Computed values

According to MACE-MPA-0 (machine-learned potential), TiNb2C2 (space group Immm) (remark: without LO-TO splitting) has an ω_max(Γ) of 646 cm⁻¹. According to r2SCAN meta-GGA, Ta2GeC (space group P63/mmc) has a basal-plane ρe-ph at 300 K of 19.78 μΩ-cm, an e-ph resistivity at 300 K (I ∥ c) of 15.92 μΩ-cm, an electron-phonon coupling parameter of 0.381 and an electron MFP at 300 K of 8.772 nm. At the r2SCAN meta-GGA level, SrMgZn2H8 (space group Cmmm) shows a volume of 11.0 A^3/atom. According to HSE06 hybrid DFT, K2NiF4-type Ca2SiO4 (space group I4/mmm) (+4.5% shear strain between [001] and [100]) has a lowest Γ-point phonon frequency excluding acoustic modes (imaginary reported as negative) of 196.3 cm⁻¹. At the r2SCAN meta-GGA level, CuCNSe (space group R3m) (remark: without LO-TO splitting) shows an ω_max(Γ) of 2221 cm⁻¹. According to r2SCAN+SOC, Si4GeC3 (space group Cm) (remark: doubtful: it includes the strain energy of another functional's geometry) has an enthalpy of mixing ΔH_mix from the C2/m end members SiGe and SiC of 105.5 meV per atom. At the PBE0 level, K2TeCl4 (space group I4/mmm) shows a lowest Γ-point phonon frequency excluding acoustic modes (imaginary reported as negative) of 44.44 cm⁻¹. At the HSE06 hybrid DFT level, Cd4BeS4Se (space group R3m) shows a theoretical bandgap of 1.88 eV. At the MS0 level, CV2 (space group P-3m1) (+3.6% shear, axes [0001] and [1-100]) shows a near-Fermi-level density of states (DOS, window half-width ≈ 0.2 eV) of 0.429 states/eV per atom, a mean Fermi speed of 2.449 10⁵ m/s, an energy relative to the unstrained structure of 4.369 meV per atom and a tangential stress of 1.343 GPa. According to r2SCAN meta-GGA, ordered Cd0.6Mg0.4Te (space group I-4m2) has a lowest Γ-point phonon frequency excluding acoustic modes (imaginary reported as negative) of 30.28 cm⁻¹, a κl,avg (300 K) of 4.611 W m-1 K-1, a lattice thermal conductivity κ⊥ (normal to c) at 300 K of 5.208 W m-1 K-1 and an average lattice thermal conductivity of the isotopically pure crystal at 300 K of 4.705 W m-1 K-1. According to PET-MAD-S 1.6 (machine-learned potential), Ba2CdO3 (space group P-3m1) has a lowest Γ-point phonon frequency excluding acoustic modes (imaginary reported as negative) of 59.41 cm⁻¹. According to DFT (PBEsol), AgGeSiP3 (space group Cm) (remark: without LO-TO splitting) has an ω_max(Γ) of 489 cm⁻¹. At the N12 level, Zr2O (space group P-3m1) shows a theoretical bandgap of 0.00 eV. At the DFT (PBEsol) level, ordered Si0.1Ge0.9 (space group R3m) (remark: without LO-TO splitting) shows an ω_max(Γ) of 387 cm⁻¹. At the PET-OMAD-S+D3(BJ) (machine-learned potential) level, wurtzite gallium monoarsenide (space group P6_3mc) ((11-20) plane strained biaxially by +1.5%) shows a volume of 22.5 A^3/atom. Measurements on unstrained GaAs (F-43m) find a volume of 22.59 Å³/atom (diffraction). According to r2SCAN meta-GGA, TaZnAl2 (space group P4/mmm) has a near-Fermi-level density of states (DOS, window half-width ≈ 0.2 eV) of 0.381 states/eV per atom, a mean Fermi speed of 6.843 10⁵ m/s, a direction-averaged Drude plasma frequency of 6.185 eV, an ωp (basal plane) of 6.111 eV, an ωp ∥ c of 6.332 eV and a bulk resistivity × MFP, directional mean of 10.69 10⁻¹⁶ Ω m².